First-principles data

crystal  space group  case  functional  remark  ω_max(Γ) [cm^-1]  measured
Zr2InC  R3m, rhombohedral  -  PET-MAD-S 1.6 (machine-learned potential)  without LO-TO splitting  533  -
AlSb (aluminum antimonide)  -  -  r2SCAN  without LO-TO splitting  314  highest zone-centre phonon 319 cm⁻¹ (infrared reststrahlen reflectivity)
Ca4PCl5  C2/m, monoclinic  [100] axis strained uniaxially by -1%  r2SCAN  without LO-TO splitting  304  -
GaAl5P3Bi3  Pmm2, orthorhombic  -  PBEsol  without LO-TO splitting  407  -
BaSrPt2O6  Amm2, orthorhombic  -  r2SCAN  without LO-TO splitting  630  -
Rb2Li2CaZnSe4  C222  -  PBEsol  without LO-TO splitting  400  -
Ga4BAs5  R3m, rhombohedral  [11-20] axis strained uniaxially by +1%  r2SCAN  without LO-TO splitting  635  -
HfZr2Cu  P4/mmm, tetragonal  -0.8% biaxial strain parallel to (001)  PBEsol  without LO-TO splitting  183  -